- SiGe (Cm, monoclinic), +0.8% (001) biaxial strain: GFN1-xTB (tight binding) calculated bandgap 0.36 eV [measured: Si0.5Ge0.5 (alloy, amorphous): optical gap 1.45 eV (film, hydrogenated a-Si,Ge:H, about 50 at.% Ge, glow discharge, Tauc plot)]
- LuYO3 (P63/mmc): HSE06@PBE calculated bandgap 4.81 eV
- Sr2HfZrO6 (Pmna): DFT-PBE ΔE relative to the C2/m configuration 0.499 meV/atom
- PtNiSi (F-43m, cubic): SCAN calculated bandgap 0.00 eV [measured: PtNiSi (P-62m): band gap 0 eV (metallic, no gap)]